Calculated properties

In the lab, C (graphene, P63/mmc) shows a work function of 4.34 eV (monolayer, film). LDA predicts that a freestanding sheet of hexagonal graphite (C) (1 layer) (remark: doubtful) has a vacuum work function of 4.49 eV.

PBEsol predicts that a (001) slab of HfC (about 12 Å thick) has a vacuum work function of 4.27 eV.

Measurements on Cu (fcc, Fm-3m) find a work function of 4.65 eV (polycrystal, photoelectric). PBEsol gives a (0001)-oriented hcp Cu surface (22.7 Å film) (remark: doubtful) a vacuum work function of 4.89 eV.

PBEsol gives a (110)-oriented VScSi4 surface (F222, No. 22) (4.1 Å film) a vacuum work function of 3.77 eV.

PBE predicts that a (010)-oriented SnAu3Li2 surface (C2/m, No. 12) (6.3 Å film) has a vacuum work function of 3.78 eV.

PBEsol gives a (001)-oriented Al3Ru2 surface (I4/mmm, No. 139) (14.3 Å film) a vacuum work function of 3.33 eV.

r2SCAN+rVV10 gives the (010) surface of Sn2GeSi (Cm) (5.5 Å film) a vacuum work function of 4.39 eV.

In experiments on InSe (R3m), the work function is 4.5 eV ((001) face, XPS secondary-electron cutoff). LDA gives a (010)-oriented InSe surface (Pnnm, No. 58) (11.1 Å film) a vacuum work function of 4.49 eV.

PBEsol predicts that a (10-10)-oriented Ti2HfN3 surface (P-3m1, No. 164) (7.9 Å film) has a vacuum work function of 4.08 eV.

LDA predicts that a (10-10)-oriented NiAs-type CrSb surface (6.7 Å film) has a vacuum work function of 4.90 eV.

Experiment gives WN (phase not stated) a work function of 5 eV. rev-vdW-DF2 gives a (10-10)-oriented WN surface (P6_3mc, No. 186) (5.1 Å film) a vacuum work function of 5.17 eV.

PBE gives a (001) slab of ZrC (about 9 Å thick, with Nb for the outermost Zr) a vacuum work function of 3.93 eV.

PBEsol gives a (100)-oriented orthorhombic Co2Si surface (4.8 Å film) a vacuum work function of 4.69 eV.

PBEsol gives the (010) surface of Zr2NbN3 (Immm) (6.8 Å film) a vacuum work function of 2.71 eV.

PBEsol gives a (0001) slab of Zr3CN (about 10 Å thick) a vacuum work function of 4.63 eV.

LDA predicts that a freestanding sheet of HfSeTe (P3m1, No. 156) (4 layers) (remark: doubtful) has a vacuum work function of 5.15 eV.

PBEsol predicts that a (110)-oriented SnNiCuAg surface (F-43m, No. 216) (4.4 Å film) has a vacuum work function of 4.35 eV.

PBE predicts that a (0001)-oriented Ta3Zr2 surface (R-3m, No. 166) (14.6 Å film) has a vacuum work function of 3.05 eV.

Experiment gives SiC (4H, P63mc) a work function of 4.5 eV. PBEsol gives a (11-20)-oriented SiC surface (P3m1, No. 156) (9.3 Å film) a vacuum work function of 4.84 eV.

PBEsol predicts that a (11-20)-oriented WTaN2 surface (P3m1, No. 156) (9.1 Å film) has a vacuum work function of 4.24 eV.

In the lab, WSi2 (I4/mmm) shows a work function of 4.7 eV (300 K). PBE gives the (11-20) surface of hexagonal WSi2 (P6422) (10.0 Å film) a vacuum work function of 4.52 eV.

PBE+D3(BJ) predicts that a freestanding sheet of ZnSiCS (R3m, No. 160) (3 layers) (remark: doubtful) has a vacuum work function of 3.95 eV.

When the (0001) surface of Ru (P63/mmc) is measured, the work function is 5.52 eV (single crystal, (0001) face, photoemission). PBEsol predicts that a (0001)-oriented Ru surface (17.2 Å film) has a vacuum work function of 5.10 eV.

PBE predicts that the (11-20) surface of PdAu (R-3m) (5.6 Å film) has a vacuum work function of 5.12 eV.